EAM (force field) run on intermetallic FePt3 (space group I4/mmm, #139) finished: mean atomic volume = 13.9 Å³ per atom [lab value: FePt3 (Pm-3m): volume 14.42 Å³/atom (diffraction)]
PBEsol run on Bi2Si2O7 (space group C2/m, #12) finished: mean atomic volume = 13.9 Å³ per atom
HSE06+D3 run on C8H26Al2N4 (space group P-1, #2), biaxially strained by -1% in the (001) plane finished: mean atomic volume = 8.1 Å³ per atom
r²SCAN run on PdGa5 (space group I4/mcm) finished: mean atomic volume = 17.1 Å³ per atom [lab value: volume 17.33 Å³/atom (diffraction)]
r²SCAN run on Sc2Cr2CSi2 (space group C2/m, #12) finished: mean atomic volume = 14.2 Å³ per atom
PBEsol run on Bi2Si3O9 (space group P63/m, #176) finished: mean atomic volume = 13.7 Å³ per atom
PET-OMat-S (machine-learned potential) run on intermetallic Mn3Co5 (space group Pmm2, #25), biaxially strained by +3% in the (001) plane finished: mean atomic volume = 11.0 Å³ per atom
SCAN+rVV10 run on D03-ordered triiron aluminide (remark: doubtful) finished: mean atomic volume = 11.9 Å³ per atom
PBEsol run on ZrCo3Ge2Si2 (space group Pm, #6) finished: mean atomic volume = 13.4 Å³ per atom
PBEsol run on Cr11Si5 (chromium silicide) (space group Pm-3m, #221) (remark: doubtful) finished: mean atomic volume = 11.4 Å³ per atom
PBEsol run on intermetallic Ta7Mo (space group P4/mmm, #123), biaxially strained by -1% in the (001) plane finished: mean atomic volume = 17.2 Å³ per atom
SevenNet-l3i5 (machine-learned potential) run on Ti3O (space group P-31c) finished: mean atomic volume = 13.7 Å³ per atom [lab value: volume 13.72 Å³/atom (diffraction)]
MS0 run on Ca2Ag2ZrSe4S (space group Cm, #8) finished: mean atomic volume = 23.6 Å³ per atom
PBEsol run on MgZn3SeSTe2 (space group Cm, #8) finished: mean atomic volume = 25.2 Å³ per atom
PBEsol run on CoTa2Ge2 (space group C2/m) finished: mean atomic volume = 14.8 Å³ per atom
PBEsol run on intermetallic Zr3Fe8Zn (space group R3m, #160), collinear AFM, moments changing sign from one (11-20) plane to the next finished: mean atomic volume = 12.9 Å³ per atom
r2SCAN+D3(BJ) run on BiTaTe4 (bismuth tantalum telluride) (space group C2/m, #12) finished: mean atomic volume = 32.0 Å³ per atom
r²SCAN run on Cu2MgSnS3Se (space group Cc, #9) finished: mean atomic volume = 20.3 Å³ per atom
PET-OMAD-S (machine-learned potential) run on ScY2Ga2N5 (space group Imm2) finished: mean atomic volume = 14.4 Å³ per atom
PET-MAD-S 1.6 (machine-learned potential) run on ordered Ta0.5Nb0.5W3 (space group P4/mmm, #123), biaxially strained by +2% in the (001) plane finished: mean atomic volume = 16.8 Å³ per atom
GFN1-xTB (tight binding) run on Bi4SeSTe4 (space group C2/m, #12), ordering with C2/m symmetry, 67% of pairs unlike finished: mean atomic volume = 28.1 Å³ per atom
r²SCAN run on SrIn4As2 (strontium indium arsenide) (space group C2/m, #12) finished: mean atomic volume = 27.2 Å³ per atom
PET-OMAD-S (machine-learned potential) run on intermetallic Mn6Fe3Co2Ni (space group Cm, #8) finished: mean atomic volume = 10.1 Å³ per atom
PBEsol run on Zr3Cr2C2N3 (space group I4mm, #107) finished: mean atomic volume = 11.0 Å³ per atom